Calculated properties

Compound  Space group  Case  Method  Remark  Result  measured
monoclinic ordered Mg0.8Zn0.2Se0.2Te0.8  Cm  -  DFT (r2SCAN)  doubtful  hole eff. mass (directional harmonic avg.) 0.464 mₑ  -
trigonal InBi4Se7  P-3m1  (0001) biaxial strain, ε = +2%  GFN1-xTB (tight binding)  -  V/N 25.7 Å³ per atom  -
PtTe2  P63mc  -  SCAN  doubtful: it includes the strain energy of another functional's geometry  energy relative to the 1T phase 10.59 meV per atom  -
hexagonal WO3  P6/mmm  +2.25% shear strain between [1-100] and [0001]  GLLB-SC  -  calculated bandgap energy 2.19 eV  WO3 (hexagonal, P6/mmm): optical gap 3.17 eV (nanostructure, hydrothermal nanosheet film grown with 20% ethanol, UV-Vis Tauc plot)
Al3B3N3SbP2  P31m  +1.5% biaxial strain in the (0001) plane  evGW0@PBEsol  -  calculated E_g (direct) 1.349 eV; median optical transition energy E_med 6.462 eV  -
tetragonal CaAgTe2  P4/mmm  -  DFT (r2SCAN)  -  formation energy per atom -0.86 eV/atom  -
trigonal Ni2Cu7Sn3  P3m1  -  DFT (PBEsol)  -  near-Fermi-level density of states (DOS, window half-width ≈ 0.4 eV) 0.318 states/eV per atom  -
trigonal ordered Hf0.8Ti0.2SeTe  P3m1  +1.5% uniaxial deformation along [1-100]  r2SCAN-L  -  near-Fermi-level density of states (DOS, window half-width ≈ 0.4 eV) 0.289 states/eV per atom  -
orthorhombic TaNb11  Immm  -  MACE-MPA-0 (machine-learned potential)  -  V/N 18.3 Å³ per atom  -
cubic Ti6RhPd  Pm-3  using the V6RhPd cell parameters  DFT (r2SCAN)  -  average nearest-neighbor distance 2.451 Å; mean distance d_avg of the 14 nearest atoms from the Ti site 2.767 Å  -
trigonal CrV2WN4  P3m1  ordering with P3m1 symmetry, 9% of pairs unlike  MS0  doubtful: it includes the strain energy of another functional's geometry  ΔE relative to the P-6m2 ordered structure (18% unlike pairs) 9.405 meV per atom  -
hexagonal Ba5Ga5Sn  P-6m2  -  AM05  -  near-Fermi-level density of states (DOS, window half-width ≈ 0.4 eV) 0.400 states/eV per atom  -
monoclinic Ga6As5Sb  Pm  -  hybrid DFT (HSE06)  -  calculated E_g (direct) 0.818 eV; median optical transition energy E_med 4.518 eV  -
tetragonal USAs  P4/nmm  -  DFT (PBEsol)  -  D_calc 10.00 g/cm3; average nearest-neighbor distance 2.721 Å; lattice parameter a 3.801 Å; c lattice constant 7.932 Å; mean distance d_avg of the 5 nearest atoms from the S site 2.739 Å  density 9.326 g/cm³ (PbFCl type, X-ray diffraction), a = 3.88, c = 8.16 Å (X-ray diffraction)
cubic ordered Hf0.25Zr0.75CoPtIn  P-43m  spin arrangement: tetrahedral  hybrid DFT (HSE06)  -  calculated bandgap energy 0.00 eV  -
triclinic C2H7N3O2  P-1  under 4 GPa  PET-OMAD-S+D3(BJ) (machine-learned potential)  -  minimum optical phonon frequency ω_min at the Γ point (imaginary modes negative) 79.28 cm^-1  -